Calculated properties

Formula	Space group	Case	Method	Atomic volume [Å^3/atom]	lab value
anatase-type ZrO<sub>2</sub>	I4<sub>1</sub>/amd	-	DFT-PBE	15	ZrO2 (P21/c): volume = 11.70 Å³/atom (diffraction)
wurtzite InSb	-	-	DFT-PBEsol	35	InSb (F-43m): volume = 33.85 Å³/atom (diffraction)
defect chalcopyrite CdGa2S4	I-4	-	DFT-PBE	24	volume = 22.37 Å³/atom (diffraction)
GdScO<sub>3</sub>	P3m1	superlattice with 1/1 periodicity	MACE-MPA-0 (machine-learned potential)	13	GdScO3 (Pnma): volume = 12.47 Å³/atom (diffraction)
ScVAlAs	Pm	-	PET-MAD-S 1.6 (machine-learned potential)	17	-
CdHgZn<sub>2</sub>Te<sub>4</sub>	P3m1	superlattice with 2/2 periodicity	Stillinger-Weber (force field)	31	-
LaScTaNbO<sub>8</sub>	Cm	superlattice with 2/2 periodicity	SevenNet-l3i5 (machine-learned potential)	14	-
TaVNb<sub>2</sub>C<sub>2</sub>N<sub>2</sub>	Pm	superlattice with 1/1 periodicity	LAK	11	-
Sn4S2SeTe	Pm	-	DFT-PBEsol	26	-
CrFeCN	P-6m2	superlattice with 3/3 periodicity	PET-OMat-S (machine-learned potential)	10	-
Zn<sub>4</sub>S<sub>2</sub>TeSe	P-4m2	superlattice with 1/1 periodicity	SevenNet-l3i5 (machine-learned potential)	23	-
wurtzite AlAs	P63mc	-	DFT-r2SCAN	23	AlAs (F-43m): volume = 22.67 Å³/atom (diffraction)
Ga<sub>2</sub>PAs	Cm	-	DFT-PBEsol	21	-
TaNbS<sub>2</sub>Se<sub>2</sub>	P3m1	superlattice with 4/4 periodicity	PBE+D3(BJ)	19	-
Sn2Si2CGe3	Pmm2	-	DFT-r2SCAN	21	-
Y<sub>2</sub>TaNbO<sub>8</sub>	P1	superlattice with 2/2 periodicity	DFT-PBE	12	-